Calculated properties

formula & space group & case & functional & result & experimental value \\
\hline
BaLaSi$_{4}$ & I-4m2 & - & LDA & enthalpy of formation -0.56 eV/atom & - \\
B$_{2}$P$_{2}$O$_{7}$F$_{2}$ & C2 & - & r2SCAN & volume 11.4 Å^3/atom & - \\
Cs$_{4}$CdP$_{2}$ & C2/m & - & r2SCAN+rVV10 & D$_{calc}$ 3.84 g/cc; energy above the lowest-energy combination of other phases 60 meV/atom; atomization energy per atom 2.06 eV/atom & - \\
NaSnP & P6$_{3}$mc & - & r2SCAN+rVV10 & calculated band-gap energy 0.83 eV & optical gap = 0.95 eV (from a Tauc plot for an indirect gap, at an unstated temperature, by diffuse reflectance) \\
GaN5S5Cl4 & P1 & - & HSE06 & calculated smallest direct band-gap energy E$_{g}$,dir 2.72 eV & - \\
CaGaSn & Pnma & - & r2SCAN & D$_{calc}$ 5.07 g/cc; energy above the lowest-energy combination of other phases 84 meV/atom; atomization energy per atom 3.24 eV/atom; N(E$_{F}$) 0.38 per eV per atom & - \\
BaHg & Pm-3m & - & r2SCAN+rVV10 & D$_{calc}$ 8.03 g/cc; energy above the lowest-energy combination of other phases -52 meV/atom; atomization energy per atom 2.09 eV/atom; N(E$_{F}$) 0.67 per eV per atom & - \\
Hg$_{2}$InSe$_{3}$I & P1 & - & r2SCAN+rVV10 & enthalpy of formation -0.42 eV/atom & - \\
AgScSe$_{2}$ & P3m1 & - & DD-r2SCANH with spin-orbit coupling & smallest vertical gap relative to the band gap E$_{g}$, both from DD-r2SCANH 0.41 eV & - \\
NaY$_{3}$SiS$_{7}$ & P6$_{3}$ & - & r2SCAN with independent particles and HSE06's gap & IPA optical dielectric constant 6.08; Abbe number 15.8; variation of the optical absorption onset with polarisation 0.07 eV; theoretical maximum solar cell efficiency for a film 500 nm thick 1.1 %; α(589 nm) 0.00 per μm & - \\
K$_{2}$CeBr$_{6}$ & P-31m & - & HSE06 & calculated smallest direct band-gap energy E$_{g}$,dir 2.62 eV & - \\
Zr5Al3 & P63/mcm & - & r2SCAN & solar absorptance of a flat surface 42 %; Q$_{LSP}$ (−ε′/ε″) at 633 nm 0.04; reflectance at 633 nm 58 %; luminous transmittance in daylight (10 nm film) 22 %; reflectance contrast between polarisations at 633 nm 7 points; second-highest principal plasma energy divided by the highest 0.57 & - \\
sodium niobium oxide & R3c & start: r²SCAN & GW (G0W0@r2SCAN) & calculated band-gap energy 4.60 eV & NaNbO3 (Pbcm): band gap = 3.4 eV (approximate typical value) \\
SmCrS$_{3}$ & Pnma & - & r2SCAN & volume 18.8 Å^3/atom & - \\
Na$_{5}$AgTe$_{3}$ & I-4m2 & - & PBEsol & volume 29.7 Å^3/atom & - \\
Na6ZnO4 & P63mc & - & r2SCAN & magnetic moment per atom 0.00 μB/atom & - \\
Co$_{2}$NiBe$_{3}$ & Cmcm & - & r2SCAN & energy above the lowest-energy combination of other phases 0 meV/atom; N(E$_{F}$) 0.41 per eV per atom & - \\
HfTaH4 & P4/mmm & - & r2SCAN & magnetic moment per atom 0.00 μB/atom & - \\
Sr$_{2}$La$_{2}$Sb$_{3}$ & I-4 & - & PBEsol & mean linear thermal expansion coefficient at 300 K (full QHA, PBEsol) 15.0 ×10⁻⁶ K⁻¹; fraction of the positive thermal expansion canceled by negative-Grüneisen modes at 300 K (PBEsol) 0.0 % & - \\
CsPt$_{4}$Ge$_{4}$ & I4/m & - & r2SCAN & enthalpy of formation -0.47 eV/atom & - \\
LiOsP & P4/nmm & - & r2SCAN & volume 15.4 Å^3/atom & - \\
NaCuSe & P6$_{3}$/mmc & - & r2SCAN+rVV10 with independent particles and HSE06's gap & IPA optical dielectric constant 6.70; variation of the optical absorption onset with polarisation 2.66 eV; theoretical maximum solar cell efficiency for a film 500 nm thick 32.7 %; α(589 nm) 7.11 per μm & - \\
CsMg$_{4}$SnSb$_{2}$ & P4/mmm & - & phonons alone in PBEsol, at 300 K & electronic mean free path ℓ at T = 300 K 4.8 nm & - \\
AlB2P3O12 & P1 & - & HSE06 & calculated smallest direct band-gap energy E$_{g}$,dir 8.20 eV & - \\
NaCdSb & F-43m & temperature: 300, mass of: Na, mass: 6.9 & Boltzmann equation in r2SCAN, with Na's mass set to 6.9 & share of κ$_{lat}$ due to interband phonon tunnelling at 300 K (r2SCAN, Boltzmann equation, mass substitution on one element) 2 %; four-phonon scattering fraction for heat-carrying modes at 300 K from the Boltzmann transport equation with r2SCAN and an altered atomic mass for one element 11 %; κ-weighted median phonon MFP at 300 K with mass substitution on one element (Boltzmann transport, r2SCAN meta-GGA) 30.6 nm & - \\
Sc$_{2}$CSb & P6$_{3}$/mmc & - & PBEsol, harmonic & PBEsol frequency of the lowest zone-center optical mode (imaginary given as negative) 60 cm-1; PBEsol wavenumber of the highest mode at q = 0 with no LO-TO correction 539 cm-1; lowest phonon frequency at cell-doubling q-points (PBEsol, negative if imaginary) 38 cm-1; PBEsol frequency of the most unstable phonon mode (negative, or 0 if no mode is unstable) 0 cm-1; maximum lattice vibrational frequency at the PBEsol level 572 cm-1; average phonon wavenumber in GGA-PBEsol 268 cm-1 & - \\
Ir$_{2}$BeGa & Fm-3m & - & phonons alone in PBEsol, at 300 K & electronic mean free path ℓ at T = 300 K 38.7 nm & - \\
GeAsTe & P3m1 & - & r2SCAN & solar absorptance of a flat surface 13 %; Q$_{LSP}$ (−ε′/ε″) at 300 nm 2.52; reflectance at 300 nm 78 %; luminous transmittance in daylight (10 nm film) 14 %; reflectance contrast between polarisations at 300 nm 3 points & - \\
Pt3Be4 & I4/mmm & - & r2SCAN+rVV10 & magnetic moment per atom 0.00 μB/atom & - \\
lead diiodide & Pnma & - & r2SCAN+rVV10 & D$_{calc}$ 6.68 g/cc; energy above the lowest-energy combination of other phases 40 meV/atom; atomization energy per atom 2.70 eV/atom & PbI2 (P-3m1): density = 6.16 g/cm³ (specific gravity), cohesive energy = 2.02 eV per atom (heats of formation) \\
Sr$_{2}$BeGa$_{2}$Si & P-6m2 & - & r2SCAN & volume 23.7 Å^3/atom & - \\
BT2 & C2/m & - & r2SCAN+rVV10 & calculated band-gap energy 2.28 eV & BaTi2O5 (C2): band gap = 3.4 eV (single crystal, optical absorption edge) \\